1. Sr4P6N12Se [I-43m]: r²SCAN E_form -1.12 eV/atom
2. Na3NO4 [R3c], start: r²SCAN: GW (G0W0@r2SCAN) theoretical E_gap 7.61 eV
3. ordered Ga1.125Al0.875O3 [P1]: HSE06 theoretical minimum vertical gap between the valence and conduction bands 5.30 eV
4. GaIn3P2As2 on +0.8%-strained Ga3InAs4 (cation first): VASP (PBE) (remark: positive if it keeps its carrier in the second material) VBM offset 0.166 eV, offset between the conduction band minima 0.129 eV
5. TiRu2Ge2 [P4/mmm]: r²SCAN E_form -0.47 eV/atom
6. TiNb6S8 [P2/m]: r²SCAN magnetization M 0.00 Bohr magnetons per atom
7. CeCo2Ge2 [I4/mmm]: r²SCAN cell volume per atom 16.5 Å³/atom
8. Y2Ru2Al [Cmce]: r²SCAN magnetization M 0.00 Bohr magnetons per atom
9. MgCo2P2 [I4/mmm]: r²SCAN cell volume per atom 12.7 Å³/atom
10. dilute Tl in Cu (540 °C): VASP (PBE) solute-vacancy binding energy E_b 0.387 eV, relaxation volume V_rel of the solute atom 13.7 Å^3, solute tracer diffusion activation energy 1.46 eV, log10 impurity diffusivity [cm^2/s] -11.08
11. SmPdAs [P63mc]: r²SCAN (remark: 4f levels left out) theoretical E_gap 0.00 eV
12. EuOs2Si2 [I4/mmm], face: (0 0 1): a learned potential, on slabs that it relaxed and DFT didn't average surface energy of the equilibrium crystal shape from slabs relaxed with a machine-learned potential rather than DFT 2.10 J m-2, Wulff area fraction of the main facet family from slabs relaxed with a machine-learning potential but not with DFT 25 %, Wulff shape flatness (MLIP-relaxed slabs, no DFT relaxation) 1.55, Wulff shape elongation (MLIP-relaxed slabs, no DFT relaxation) 1, Wulff shape sphericity (MLIP-relaxed slabs, no DFT relaxation) 0.94, proportion of the equilibrium habit covered by {001} faces, based on MLP-relaxed slabs without DFT re-relaxation 19 %
13. La3Cu4Ge4 (121) surface [Immm]: r²SCAN (remark: on (121), nearest to Cu) E_a(H2* dissociation, r2SCAN) 0.14 eV, r2SCAN transition-state energy for H2 dissociation -0.01 eV
14. Sr6Ni4Ga2O17 [C2]: r2SCAN+U magnetization M 0.00 Bohr magnetons per atom
15. ErRuSi [Pnma]: r²SCAN mass density 9.43 g/cm³, formation energy with respect to competing phases -25 meV/atom, N(E_F) 0.76 per eV per atom
16. C15 LaRu2: r²SCAN cell volume per atom 18.9 Å³/atom; vs observed: volume 19.49 Å³/atom (diffraction)